## tantalum selenide Ta5Se11 (Cmcm)
r2SCAN+rVV10 results
volume per atom: 23 Å³/atom

## SnNa2GeP2 (Pmc21)
r2SCAN+rVV10 results
volume per atom: 23 Å³/atom

## holmium bismuth indium oxide HoBiIn2O6 (Pmc21)
r²SCAN results
volume per atom: 13 Å³/atom

## Hf8Cd2Al2N5 (P3m1)
PBEsol results
volume per atom: 15 Å³/atom

## TmMgAu2 intermetallic (Fm-3m)
r²SCAN results
volume per atom: 20 Å³/atom

## Ti2Hg2N (P-3m1)
r²SCAN results
volume per atom: 16 Å³/atom

## B2 PdSc
r²SCAN results
volume per atom: 18 Å³/atom
experiment: volume 17.69 Å³/atom (diffraction)

## silicon sesquioxide (Si2O3) (R32)
r2SCAN+rVV10 results
volume per atom: 15 Å³/atom

## K2BeSiS4 (C2)
r²SCAN results
volume per atom: 24 Å³/atom

## thulium telluride Tm13Te20 (P2/m)
r²SCAN results
volume per atom: 34 Å³/atom

## AuHg2 intermetallic (P63/mmc)
r2SCAN+rVV10 results
volume per atom: 21 Å³/atom

## platinum silicide Pt4Si (Cmmm)
r²SCAN results
volume per atom: 15 Å³/atom